intermetallic CoAu6In2 (space group C2/m) | r2SCAN | theoretical band gap 0.00 eV
intermetallic PdGa5 (space group I4/mcm), +4.5% shear strain between [110] and [001] | r2SCAN | theoretical band gap 0.00 eV; vs observed: unstrained PdGa5 (I4/mcm): band gap 0 eV (a metal, no gap)
CdRhSi2 (cadmium rhodium silicide) (space group P4/nmm), on the lattice of ZnRhSi2 | HSE06 | theoretical band gap 0.00 eV
mohite (Cu2SnS3) | HSE06 | theoretical band gap 0.56 eV